With DFT-r2SCAN, we obtain for Zr₂N(210) surface [P4₂/mnm] a surface energy γ of 2.0 J m⁻².
Calculations on PbCu7Mn4AlGe3Se16 [P1] with DFT-r2SCAN yield a G of 18 GPa and a tensile modulus of 49 GPa.
With DFT-r2SCAN, we obtain for Cu₂WS₄ [P-42m] a magnetic moment of 0.0 μB per atom.
With DFT-r2SCAN, we obtain for Pt4InSn3 [P63/mmc] a heat of formation of -0.6 eV per atom.
Calculations on La₁₆Ni₇CoO₃₂ [P2/m] with r2SCAN+U yield a bulk modulus B of 136 GPa.
Calculations on CoPt₂(102) surface [I4/mmm] with DFT-r2SCAN yield a surface energy γ of 2.0 J m⁻².
With DFT-r2SCAN, we obtain for HfTa₂N₅ [Cmcm] a volume per atom of 13 A^3/atom.
With DFT-r2SCAN, we obtain for Zr5O2 [C2/c] a magnetic moment of 0.0 μB per atom.
With r2SCAN+rVV10, we obtain for příbramite (CuSbSe₂) a heat of formation of -0.2 eV per atom. As measured, it has a formation enthalpy of -98.49 kJ/mol, or -0.2552 eV/atom (powder, 298 K, EMF).
Calculations on Fe2Cu [C2/m] with DFT-r2SCAN yield a heat of formation of 0.0 eV per atom.
With DFT-r2SCAN, we obtain for NiPt2B [Pnma] (remark: the magnetic order is undecided) a magnetic moment of 0.1 μB per atom.
Calculations on Gd₂YAl₃Si₂O₁₀N₂ [I4₁/a] with DFT-r2SCAN yield a crystal density of 5.56 g/cm3, a decomposition energy (negative if stable) of 61 meV per atom and an atomization energy per atom of 6.62 eV per atom.
With DFT-r2SCAN, we obtain for Hf₅TaC₆ [C2/m] a volume per atom of 12 A^3/atom.
Calculations on NaLi₂Sc₄W₅Co₂ [P4/mmm] with DFT-r2SCAN yield a crystal density of 7.85 g/cm3, a decomposition energy (negative if stable) of 77 meV per atom, an atomization energy per atom of 4.98 eV per atom and a density of states at the Fermi energy of 0.49 per eV per atom.
With DFT-r2SCAN, we obtain for AgNiO₂ [P2₁/m] a crystal density of 7.19 g/cm3, an atomization energy per atom of 4.05 eV per atom and a density of states at the Fermi energy of 0.048 per eV per atom.
With DFT-r2SCAN, we obtain for Pt₂Nb₁₄N₁₃ [P3m1] a bulk modulus B of 303 GPa.
With r2SCAN+rVV10, we obtain for CsHf6Si6Sb4Te2 [Cmcm] a volume per atom of 25 A^3/atom.
With DFT-HSE06, we obtain for Na₃YI₂Br₄ [P2₁/c] a calculated minimum direct band gap of 4.39 eV.
Calculations on KCr₂₀S₃₂ [C2/m] with DFT-r2SCAN (remark: the magnetic order is undecided) yield a magnetic moment of 0.8 μB per atom.
With DFT-r2SCAN, we obtain for CrCo4GeB2 [I4/mcm] a volume per atom of 10 A^3/atom.
Calculations on PtZnSn [F-43m] with DFT-r2SCAN yield a G of 26 GPa and a tensile modulus of 72 GPa.
With DFT-HSE06, we obtain for PdSiS [Pca21] a calculated minimum direct band gap of 1.32 eV.
Calculations on Be2AlCN [P63cm] with DFT-r2SCAN yield a heat of formation of -0.7 eV per atom.
Calculations on CuHf₂BTe₂ [P3m1] with DFT-r2SCAN yield a magnetic moment of 0.0 μB per atom.
Calculations on CaPd₂As₂(032) surface [Pccn] with DFT-r2SCAN yield a work function Φ of 4.0 eV.
With DFT-r2SCAN, we obtain for the (013) surface of TaIr2 [Pnma] a surface energy γ of 2.5 J m⁻².
With DFT-r2SCAN, we obtain for Ho₃CuSiSe₇(10-11) surface [P6₃] a surface energy γ of 0.6 J m⁻².
Calculations on Sc₂TeS₂ [Fdd2] with DFT-r2SCAN yield a bulk modulus B of 51 GPa.
Calculations on RbKLi₂Mn₄As₄ [Pmma] with DFT-r2SCAN yield a calculated minimum direct band gap of 1.08 eV.
Calculations on LaYB₂O₆ [P-1] (site: La1) with PBEsol ΔSCF yield a Stokes shift energy of trivalent cerium of 0.14 eV.
With r2SCAN+rVV10, we obtain for ZnInPS [R3m] a volume per atom of 23 A^3/atom.
With DFT-PBEsol, we obtain for CsSc₁₂Hf₈B₄S₁₈ [Pmm2] a volume per atom of 18 A^3/atom.